Simulation summary

ordered Ga0.5Al1.5NP (space group P3m1) was studied in r2SCAN meta-GGA, where its heat of formation equals -0.65 eV atom⁻¹.

Al3 As1 Sb2 (space group Cm) was studied in PET-MAD-S 1.6 (machine-learned potential), where its volume equals 22.1 Å³ per atom.

Within GGA-PBEsol, Ag2 Bi4 Mg2 Sr3 (space group P-3m1) (ε_biax = +1.2% in the (0001) plane) is found to have a volume of 30.6 Å³ per atom.

ZnLi7 (space group Fm-3m) was studied in AM05, where its lowest zone-centre optic mode frequency (negative when imaginary) equals 95.65 1/cm.

Within r2SCAN meta-GGA, IrNi3Ge2Si2 (space group Amm2) is found to have a calculated bandgap of 0.00 eV.

Nb2CrFe3 (space group P63/mmc) (+2.4% uniaxial strain along [0001]) was studied in HISS, where its net magnetization equals 1.25 μ_B/atom.

CaPdP (space group P63/mmc) (+2% biaxial strain in the (10-10) plane) was studied in HSE06 hybrid DFT, where its calculated bandgap equals 0.00 eV.

ordered NbMnRuAl0.75Ga0.25 (space group P-43m) was studied in revTPSS, where its electronic DOS in a window of about ±0.4 eV centered on the Fermi energy equals 0.790 states/eV per atom, its spin polarisation of the electronic states near the Fermi level equals -76.02 % and its maximum site-projected spin moment equals 1.040 μB.

Within SevenNet-0 (machine-learned potential), F6 Na2 U1 (space group P321) is found to have a modulus of rigidity (Hill average) of 21.78 GPa, a Hill-averaged Young's modulus of 55.90 GPa, an elastic stiffness constant C11 of 67.48 GPa, an elastic stiffness constant C12 of 31.67 GPa, an elastic stiffness constant C13 of 23.27 GPa and an elastic stiffness constant C33 of 98.11 GPa.

LiSbS2 (space group Pnma) (at 3 GPa) was studied in evGW@r²SCAN, where its calculated bandgap equals 2.86 eV.

Within GGA-PBEsol, Ni5 Zn1 (space group Cmmm) is found to have a net magnetization of 0.31 μ_B/atom.

Al6 Ga2 Mn1 (space group P-62m) (+1% uniaxial deformation along [0001]) was studied in GGA-PBEsol, where its volume equals 15.7 Å³ per atom.

Within EAM (force field), Ta1 W7 (space group Immm) is found to have an incompressibility of 292 GPa.

When unstrained Mn1 Si1 (cubic B20, P213) is measured, the saturation moment per atom is 0.2 μB (single crystal, SQUID magnetometry). Within GGA-PBEsol, Mn1 Si1 (space group P213) (fixed WSi cell) is found to have a net magnetization of 1.01 μ_B/atom.

Within r2SCAN meta-GGA, Fe3Co4Ga (space group P4/mmm) is found to have an electronic DOS in a window of about ±0.2 eV centered on the Fermi energy of 0.196 states/eV per atom, a spin polarisation of the electronic states near the Fermi level of 63.55 % and a maximum site-projected spin moment of 3.005 μB.

Ni1 O3 Ti1 (space group R-3) was studied in SevenNet-0 (machine-learned potential), where its volume equals 10.5 Å³ per atom.

I5 V1 (space group P-1) (under an applied pressure of 6 GPa) was studied in r²SCAN+D3(BJ), where its calculated bandgap equals 0.00 eV.

Ag1 Cr1 Te2 (space group Cm) was studied in rMGGAC (remark: not the ground state), where its maximum site-projected spin moment equals 3.242 μB.

Ag2 Ge3 Hg1 Yb3 (space group Ima2) was studied in GGA-PBEsol, where its volume equals 20.4 Å³ per atom.

Within GGA-PBEsol, Te4 Ti2 V1 (space group P-1) is found to have a unit-cell parameter a of 3.700 angstrom, a b-axis length of 6.802 angstrom, a lattice parameter c of 7.323 angstrom, a ρ_calc of 6.884 g/cm3 and an average nearest-neighbour interatomic distance of 2.700 angstrom.

Within HSE06 hybrid DFT, Lu3 Si7 (space group Cmmm) is found to have a calculated bandgap of 0.00 eV.

C1 Y1 (space group Cmcm) (fixed YB cell) was studied in DFT-LDA, where its electronic DOS in a window of about ±0.2 eV centered on the Fermi energy equals 0.477 states/eV per atom and its average Fermi velocity equals 4.621 10⁵ m/s.

Al1 Ni1 O6 Sc2 (space group R3) was studied in HSE06 hybrid DFT, where its calculated bandgap equals 0.00 eV.

When unstrained LuVO4 (I41/amd) is measured, the band gap is 3.8 eV (single crystal). Within HSE06 hybrid DFT, scheelite-type LuVO4 (space group I41/a) (-0.8% biaxial strain in the (001) plane) is found to have a calculated minimum vertical band gap of 4.323 eV, a harmonic mean of the directional hole effective masses of 2.167 m_e, an E_strained − E_unstrained of 1.509 meV per atom and an avg. in-plane stress (+ = tension) of -2.519 GPa.

Zr2Pt2Se5Te3 (space group Pm) was studied in OFR2, where its calculated bandgap equals 0.00 eV.

Experimentally, Cu (Fm-3m) has a volume of 11.81 Å³/atom (diffraction). Within GGA-PBEsol, Cu (space group Im-3m) is found to have a volume of 11.4 Å³ per atom.

Within HSE03, Al1 Ir2 Sn1 Zr2 (space group P-6m2) (fixed Zr2Ir2GaAl cell) is found to have a calculated bandgap of 0.00 eV.

Within MACE-MPA-0 (machine-learned potential), Bi2 Cd2 Sr1 (space group P-3m1) is found to have an elastic stiffness constant C44 of 2.91 GPa, an isotropic Poisson ratio (VRH) of 0.390, a polycrystalline longitudinal elastic wave velocity vl of 2.336 km/s, a transverse elastic wave velocity in the polycrystal of 0.992 km/s and a Debye temperature from elastic wave velocities of 103.9 K.

Al4 Hf5 (space group P63/mcm) was studied in MVS, where its electronic DOS in a window of about ±0.4 eV centered on the Fermi energy equals 0.643 states/eV per atom.

C1 Ge1 Si12 (space group R3m) was studied in MACE-MPA-0 (machine-learned potential), where its heat of formation equals 0.14 eV atom⁻¹.

Na2Mn3Cl8 (space group R-3m) (spins 120° order) was studied in AM05, where its net magnetization equals 0.00 μ_B/atom.

Within GGA-PBEsol, HfCr2AlC2 (space group P63/mmc) is found to have a lowest zone-centre optic mode frequency (negative when imaginary) of 51.41 1/cm.